Within HSE06, the (010) Zn5SSe2Te2 surface (space group Cm) (8.2 Å film) is found to have a calculated band gap Eg of 2.81 eV.

the (110) Sn4Ni2Pd surface (space group C2/m) (7.8 Å film) was studied in HSE06, where its calculated band gap Eg equals 0.00 eV.

Cu2CaAs2 (space group P4/nmm) was studied in PBEsol, where its calculated band gap Eg equals 0.00 eV.

Within LDA, the (100) Ag2BaGe2 surface (space group I4/mmm) (9.1 Å film) is found to have a calculated band gap Eg of 0.00 eV.

Within PBEsol, BaUTe4 (space group C2/m) is found to have a calculated band gap Eg of 0.00 eV.

strontium scandate (SrSc2O4) (space group Cmcm) was studied in r2SCAN, where its calculated band gap Eg equals 3.29 eV.

Within PBEsol, La4SeS3 (space group Pm-3m) is found to have a calculated band gap Eg of 0.00 eV.

the (100) Pt3Rh surface (space group I4/mmm) (3.9 Å film) was studied in HSE06, where its calculated band gap Eg equals 0.00 eV.

the (001) TlK2Br3 surface (space group Immm) (13.9 Å film) was studied in PBEsol, where its calculated band gap Eg equals 3.41 eV.

the (100) Tl2RbF7 surface (space group Cmmm) (6.9 Å film) was studied in HSE06, where its calculated band gap Eg equals 4.15 eV.

Experiment gives bulk CuInS2 (chalcopyrite, I-42d) a band gap of 1.5 eV (298 K). Within GW (G0W0 from r2SCAN), the (11-20) facet of copper indium sulfide (CuInS2) (space group R3m) (3.9 Å film) is found to have a calculated band gap Eg of 3.18 eV.

When bulk Ni3Mn (ordered fcc, Pm-3m) is measured, the band gap is 0 eV (metallic, no gap). the (100) Ni3Mn surface (space group I4/mmm) (3.5 Å film) was studied in HSE06, where its calculated band gap Eg equals 0.00 eV.

Within r2SCAN+D3(BJ)-ATM, Al2ScYO6 (space group Pmn2_1) is found to have a calculated band gap Eg of 5.34 eV.

Within HSE06, Cu2MgSiS2TeSe (space group Cm) is found to have a calculated band gap Eg of 2.03 eV.

the (110) AlCu2Ag surface (space group P4mm) (6.5 Å film) was studied in HSE06, where its calculated band gap Eg equals 0.00 eV.

Ga3Rh4Sc (space group R-3m) was studied in HSE06, where its calculated band gap Eg equals 0.00 eV.

A (0001)-oriented film of CuAg4 (about 11 Å thick ({111} on the underlying cubic axes)) was studied in HISS, where its calculated band gap Eg equals 0.00 eV.

Within PBEsol, BiLaO3 (space group Pnma) is found to have a calculated band gap Eg of 2.72 eV.

As measured, SrZnO2 (Pnma) has a band gap of 3.95 eV (nanostructure, optical absorption edge). strontium zinc oxide (SrZnO2) (space group R-3m) was studied in LDA, where its calculated band gap Eg equals 2.14 eV.

SnGe4Se2Te3 (space group R3m) was studied in HSE06, where its calculated band gap Eg equals 0.28 eV.

Within HISS, Cu8Pd (space group I4/mmm) is found to have a calculated band gap Eg of 0.00 eV.

the (100) ScGeTe surface (space group P4/nmm) (17.2 Å film) was studied in HSE06, where its calculated band gap Eg equals 0.00 eV.

Within HSE06, Ca3Ba3As4P2 (space group R32) is found to have a calculated band gap Eg of 0.67 eV.

Within TM, the (001) surface of Cs2NbBr2I4 (space group C2/m) (13.1 Å film) is found to have a calculated band gap Eg of 0.00 eV.

Within LDA, ScCaSe2 (space group R-3m) is found to have a calculated band gap Eg of 0.00 eV.

Within HSEsol, the (100) SnNi2LaP surface (space group P4/nmm) (4.3 Å film) is found to have a calculated band gap Eg of 0.00 eV.

Within PBEsol, a (110)-oriented film of Al3Sc2La (about 12 Å thick (on the ordered crystal's own axes), with Ga for the outermost Al) is found to have a calculated band gap Eg of 0.00 eV.

Y4SnC2Bi (space group P-6m2) was studied in HISS, where its calculated band gap Eg equals 0.00 eV.

the (11-20) Bi2CaLi2Na2 surface (space group R-3m) (4.9 Å film) was studied in HSE06, where its calculated band gap Eg equals 0.79 eV.

When Co0.3333TiS2 (alloy) is measured, the band gap is 0 eV (a metal, no gap). Within MVS, CoTi3S6 (space group R-3) is found to have a calculated band gap Eg of 0.00 eV.

Within PBEsol, the (11-20) facet of barium nickelate (BaNiO3) (space group P6_3mc) (8.4 Å film) is found to have a calculated band gap Eg of 0.56 eV.

Sc2IrPt3 (space group R-3m) was studied in BLYP, where its calculated band gap Eg equals 0.00 eV.